First-principles data

Experimentally, undoped BeO (wurtzite, P63mc) has a band gap of 10.6 eV. Within r2SCAN meta-GGA, Cd substituting for Be in wurtzite BeO (space group P63mc) (1 in 18) is found to have a computed maximum bandgap in the neighbourhood of the Fermi energy of 5.985 eV and a computed highest occupied to lowest unoccupied eigenvalue gap of 5.985 eV.
Within DD-r2SCANH, substitutional Ba on the Sr site (Ba(Sr)) in α-strontium cyanamide (1 out of 8) is found to have a computed maximum bandgap in the neighbourhood of the Fermi energy of 6.148 eV and a computed highest occupied to lowest unoccupied eigenvalue gap of 6.148 eV.
Within HSE06 hybrid DFT, a neutral Al vacancy defect (Vac(Al)) (site 3 of 3) in GaAlAs2 (space group #6) (48-site supercell) is found to have a computed maximum bandgap in the neighbourhood of the Fermi energy of 1.643 eV and a computed highest occupied to lowest unoccupied eigenvalue gap of 0.000 eV.
As measured, Sb2Te3 (R-3m) has a band gap of 0.28 eV. Within HSE06 hybrid DFT, rhombohedral antimony telluride (space group #166) is found to have a computed maximum bandgap in the neighbourhood of the Fermi energy of 0.524 eV and a computed highest occupied to lowest unoccupied eigenvalue gap of 0.524 eV.
Cu2InAlO4 (space group #51) was studied in HSE06 hybrid DFT, where its computed maximum bandgap in the neighbourhood of the Fermi energy equals 2.372 eV and its computed highest occupied to lowest unoccupied eigenvalue gap equals 2.372 eV.
Within HSE06 hybrid DFT, InGa3Al3Sb7 (space group #1) is found to have a computed maximum bandgap in the neighbourhood of the Fermi energy of 1.195 eV and a computed highest occupied to lowest unoccupied eigenvalue gap of 1.195 eV.
Substitutional Bi on the Ge site (Bi(Ge)) in BaZrGeO5 (space group #15) (1 out of 4) was studied in r2SCANh, where its computed maximum bandgap in the neighbourhood of the Fermi energy equals 2.489 eV, its computed highest occupied to lowest unoccupied eigenvalue gap equals 1.289 eV, its total spin moment per cell equals 1 Bohr magnetons and its largest local magnetic moment (spin contribution) equals 0.242 Bohr magnetons.
Within BLYP+D3, CaZnSi2N4 (space group #82) is found to have a computed maximum bandgap in the neighbourhood of the Fermi energy of 2.914 eV and a computed highest occupied to lowest unoccupied eigenvalue gap of 2.914 eV.
Within HSE06 hybrid DFT, substitutional As on the N site (As(N)) in molybdenum dinitride (MoN2) (space group #187) (1 out of 36) is found to have a computed maximum bandgap in the neighbourhood of the Fermi energy of 1.248 eV and a computed highest occupied to lowest unoccupied eigenvalue gap of 1.248 eV.
A neutral Mn vacancy defect (Vac(Mn)) in sodium permanganate (NaMnO4) (space group #14) (24-site supercell) was studied in DFT (PBEsol) (remark: doubtful: this method may have relaxed the cell to another structure than the given one), where its computed maximum bandgap in the neighbourhood of the Fermi energy equals 0.690 eV and its computed highest occupied to lowest unoccupied eigenvalue gap equals 0.025 eV.
Within DD-r2SCANH, substitutional Ga on the Pb site (Ga(Pb)) in PbZnSe2 (space group #186) (1 out of 8) is found to have a computed maximum bandgap in the neighbourhood of the Fermi energy of 0.922 eV, a computed highest occupied to lowest unoccupied eigenvalue gap of 0.922 eV, a total spin moment per cell of 1 Bohr magnetons and a largest local magnetic moment (spin contribution) of 0.294 Bohr magnetons.
Pt substituting for Al in MgAl2O4 (space group I41/amd) (1 in 8) was studied in B3LYP (remark: doubtful), where its computed maximum bandgap in the neighbourhood of the Fermi energy equals 2.336 eV.
A neutral I vacancy defect (Vac(I)) in K2TeBr4I2 (space group #12) (36-site supercell) was studied in DD-PBE0, where its computed maximum bandgap in the neighbourhood of the Fermi energy equals 2.060 eV, its computed highest occupied to lowest unoccupied eigenvalue gap equals 2.060 eV, its total spin moment per cell equals 1 Bohr magnetons and its largest local magnetic moment (spin contribution) equals 0.353 Bohr magnetons.
Within r2SCAN+D3(BJ)-ATM, a neutral Na vacancy defect (Vac(Na)) (site 2 of 2) in KNa2BiBr6 (space group #146) (30-site supercell) is found to have a computed maximum bandgap in the neighbourhood of the Fermi energy of 3.885 eV and a computed highest occupied to lowest unoccupied eigenvalue gap of 0.000 eV.
Within HSE06 hybrid DFT, KPO2H2 (space group #15) is found to have a computed maximum bandgap in the neighbourhood of the Fermi energy of 6.668 eV and a computed highest occupied to lowest unoccupied eigenvalue gap of 6.668 eV.
A neutral Te-on-I antisite defect (Te(I)) in InTeI (space group #12) (36-site supercell) was studied in HSE06+D3(BJ), where its computed maximum bandgap in the neighbourhood of the Fermi energy equals 1.063 eV, its computed highest occupied to lowest unoccupied eigenvalue gap equals 1.063 eV, its total spin moment per cell equals 1 Bohr magnetons and its largest local magnetic moment (spin contribution) equals 0.511 Bohr magnetons.
A neutral Cs vacancy defect (Vac(Cs)) in CsSnFBr2 (space group #2) (30-site supercell) was studied in HSE06 hybrid DFT, where its computed maximum bandgap in the neighbourhood of the Fermi energy equals 2.116 eV, its computed highest occupied to lowest unoccupied eigenvalue gap equals 1.125 eV, its total spin moment per cell equals 1 Bohr magnetons and its largest local magnetic moment (spin contribution) equals 0.134 Bohr magnetons.
Experiment gives In0.5Ga0.5N (alloy, wurtzite, P63mc) a band gap of 1.75 eV (film, 295 K, optical absorption). O substituting for N (next to 4 In) in InGaN2 (space group P-4m2) (1 in 16) was studied in r2SCAN+D4+SOC, where its computed maximum bandgap in the neighbourhood of the Fermi energy equals 0.431 eV and its computed highest occupied to lowest unoccupied eigenvalue gap equals 0.000 eV.
Within DD-r2SCANH, wolframite-type scandium tantalate is found to have a computed maximum bandgap in the neighbourhood of the Fermi energy of 6.627 eV and a computed highest occupied to lowest unoccupied eigenvalue gap of 6.627 eV.
Within HSE06+D3(BJ), substitutional Pb on the Bi site (Pb(Bi)) in Bi2Sb2SeTe5 (space group #12) (1 out of 6) is found to have a computed maximum bandgap in the neighbourhood of the Fermi energy of 0.395 eV and a computed highest occupied to lowest unoccupied eigenvalue gap of 0.000 eV.
Within HSE06 hybrid DFT, I substituting for Se (site 2 of 3) in Cd5Zn2Se3Te4 (space group R3m) (1 in 9) (remark: doubtful) is found to have a computed maximum bandgap in the neighbourhood of the Fermi energy of 0.824 eV.
A neutral native O interstitial (O(i)) in BaPbOsO6 (space group #149) (27-site supercell) was studied in HSE06 hybrid DFT, where its computed maximum bandgap in the neighbourhood of the Fermi energy equals 1.075 eV and its computed highest occupied to lowest unoccupied eigenvalue gap equals 1.075 eV.
Ta substituting for V (4-fold site) in Sc2VO5 (space group I-4) (1 in 5) was studied in HSE06 hybrid DFT (remark: doubtful), where its computed maximum bandgap in the neighbourhood of the Fermi energy equals 1.850 eV.
In experiments on undoped SrO (Fm-3m), the band gap is 5.77 eV. Substitutional Ta on the Sr site (Ta(Sr)) in B1 strontium oxide (1 out of 16) was studied in HSE06 hybrid DFT (remark: doubtful: the moment doesn't fit the electron count, so bands are partly filled on this k-mesh), where its computed maximum bandgap in the neighbourhood of the Fermi energy equals 4.189 eV, its computed highest occupied to lowest unoccupied eigenvalue gap equals 0.000 eV, its total spin moment per cell equals 2 Bohr magnetons and its largest local magnetic moment (spin contribution) equals 0.907 Bohr magnetons.